ZrNbSi$_{2}$ (space group Pmc2$_{1}$, #26)
functional: DFT (PBEsol)
near-Fermi-level density of states (DOS, window half-width ≈ 0.4 eV): 0.459 states/eV per atom

Ni2GeSi (space group Pm)
functional: LAK
near-Fermi-level density of states (DOS, window half-width ≈ 0.4 eV): 0.306 states/eV per atom

La$_{3}$FeAl$_{2}$O$_{9}$ (space group P4/mmm, #123), biaxially strained by +2% in the (110) plane, cell otherwise fixed
functional: DFT (PBEsol)
near-Fermi-level density of states (DOS, window half-width ≈ 0.4 eV): 0.191 states/eV per atom
degree of spin polarisation around E$_{F}$: -56.22 %
E(ε) − E(0): 12.27 meV atom⁻¹
half-trace of the in-plane stress tensor (compression negative): 9.099 GPa

Rh$_{2}$NiAgAl$_{12}$ (space group I4/mmm, #139), pressurized to 8 GPa
functional: DFT (PBEsol)
near-Fermi-level density of states (DOS, window half-width ≈ 0.4 eV): 0.332 states/eV per atom

Fe7Co4Ni3 (space group Pm)
functional: DFT (PBEsol)
near-Fermi-level density of states (DOS, window half-width ≈ 0.4 eV): 1.127 states/eV per atom
degree of spin polarisation around E$_{F}$: -27.94 %
maximum atom-resolved spin moment: 2.530 Bohr magnetons

Nb$_{3}$CO$_{2}$ (space group P$\bar{3}$m1, #164)
functional: DFT-LDA
near-Fermi-level density of states (DOS, window half-width ≈ 0.4 eV): 0.448 states/eV per atom

LaGe (space group Cmcm)
functional: DFT (PBE)
near-Fermi-level density of states (DOS, window half-width ≈ 0.4 eV): 0.869 states/eV per atom

TiCo$_{6}$Ge$_{6}$ (space group P6/mmm, #191), (11$\bar{2}$0) biaxial strain, ε = -2%
functional: DFT-LDA
near-Fermi-level density of states (DOS, window half-width ≈ 0.4 eV): 0.773 states/eV per atom

WMo2ReS8 (space group Pmm2, #25), +1.5% axial strain in the [001] direction
functional: optB88-vdW
remark: doubtful: the average over energy may be far from the value at the Fermi level itself, and can even change the other way
near-Fermi-level density of states (DOS, window half-width ≈ 0.4 eV): 0.234 states/eV per atom

Mn3SnN (space group R-3m), +1.6% biaxial strain in the (0001) plane
functional: optB88-vdW
near-Fermi-level density of states (DOS, window half-width ≈ 0.4 eV): 0.731 states/eV per atom
maximum atom-resolved spin moment: 2.614 Bohr magnetons
measured: unstrained Mn3SnN (Pm-3m): ordered moment 2.5 μB (powder, for Mn, 250 K, neutron diffraction)

Sn$_{6}$S (space group P$\bar{3}$1c, #163), biaxially strained by +1% in the (0001) plane, cell otherwise fixed
functional: rev-vdW-DF2
near-Fermi-level density of states (DOS, window half-width ≈ 0.4 eV): 0.527 states/eV per atom
half-trace of the in-plane stress tensor (compression negative): 1.059 GPa

SnZnTe2 (space group I4/mcm)
functional: r2SCAN meta-GGA
near-Fermi-level density of states (DOS, window half-width ≈ 0.4 eV): 0.415 states/eV per atom